CaCdMn₁₁Al₇Si₁₁O₄₄(AsO₄) (space group P1, no. 1) by r²SCAN+U → mean atomic volume 10 Å3/atom
Zr3P2SeI (space group R3m) by r²SCAN+D4 → mean atomic volume 23 Å3/atom
Rb₂LiGdH₆ (space group Fm3̄m, no. 225) by r2SCAN → mean atomic volume 17 Å3/atom
Hf₈N (space group Pnnm, no. 58) by r2SCAN → mean atomic volume 20 Å3/atom
LiYC3Te2 (space group P21/m) by r2SCAN → mean atomic volume 21 Å3/atom
La₄Be₆₁Si₆ (space group P321, no. 150) by r2SCAN → mean atomic volume 10 Å3/atom
Ba₂Mg₂Sb₂Te (space group R3̄m, no. 166) by r²SCAN+rVV10 → mean atomic volume 35 Å3/atom
CsBa₂Mo₂ReO₁₂ (space group C2/c, no. 15) by r2SCAN → mean atomic volume 18 Å3/atom
theta-Al₂O₃ (space group C2/m, no. 12) by HSE06 → mean atomic volume 9 Å3/atom; vs experiment: volume 9.37 Å³/atom (diffraction)
GaSnTaO₆ (space group P4₂nm, no. 102) by r²SCAN0 → mean atomic volume 11 Å3/atom
La₄AlN₅ (space group Cmc2₁, no. 36) by r²SCAN+rVV10 → mean atomic volume 17 Å3/atom
CsScTe₄ (space group I4₁/a, no. 88) by r²SCAN+rVV10 → mean atomic volume 41 Å3/atom
Mg₁₁Zn₄TiS₁₆ (space group Fmm2, no. 42) by r2SCAN → mean atomic volume 17 Å3/atom
CsAgSiTe₃ (space group C2/m, no. 12) by r²SCAN+rVV10 → mean atomic volume 38 Å3/atom
WTe₂SO₁₂ (space group P1̄, no. 2) by r²SCAN+D4 → mean atomic volume 12 Å3/atom
CaSi₂ (space group P6₃/mmc, no. 194) by r2SCAN → mean atomic volume 21 Å3/atom; vs experiment: CaSi2 (P-3m1): volume 22.25 Å³/atom (diffraction)
Ta₆In₃C₄ (space group P6̄m2, no. 187) by PBEsol → mean atomic volume 15 Å3/atom
Mn₄OsPd₂₇ (space group Pm3̄m, no. 221) by r2SCAN → mean atomic volume 15 Å3/atom
Ti₇Ta₅Pd₁₆ (space group P4/mmm, no. 123) by r2SCAN → mean atomic volume 16 Å3/atom
Al₂VO₄ (space group P4₁22, no. 91) by r2SCAN → mean atomic volume 10 Å3/atom
rock-salt MgTe, non-spin-polarized by r²SCAN+rVV10 → mean atomic volume 26 Å3/atom; vs experiment: MgTe (P63mc): volume 32.42 Å³/atom (diffraction)
Nb₄Mo₇Au₆Si₂₀ (space group I4/mmm, no. 139) by r2SCAN → mean atomic volume 14 Å3/atom
LuHfO₃Br (space group P2₁/c, no. 14) by r2SCAN → mean atomic volume 16 Å3/atom
BeAl₂SnN₄ (space group Pmn2₁, no. 31) by r2SCAN → mean atomic volume 11 Å3/atom
NaIrTl₂H₆ (space group Fm3̄m, no. 225) by r2SCAN → mean atomic volume 13 Å3/atom
Tl2SiF6 (space group R-3m) by r2SCAN → mean atomic volume 16 Å3/atom
In₆MoO₁₂ (space group R3̄, no. 148) by r2SCAN → mean atomic volume 12 Å3/atom
fluorite-type BaF₂ by r2SCAN → mean atomic volume 20 Å3/atom; vs experiment: volume 19.86 Å³/atom (diffraction)
CsCu₃Co₄Ge₂O₁₂ (space group P321, no. 150), non-spin-polarized by r²SCAN+U → mean atomic volume 12 Å3/atom
MgNi₂₆Pd₂In₈Ga₃N₈ (space group Pm, no. 6) by r2SCAN → mean atomic volume 12 Å3/atom
Sr12Fe7WO28 (space group P4mm) by r²SCAN+U → mean atomic volume 13 Å3/atom
GdSi₂₃O₄₇F (space group P1, no. 1) by r2SCAN → mean atomic volume 13 Å3/atom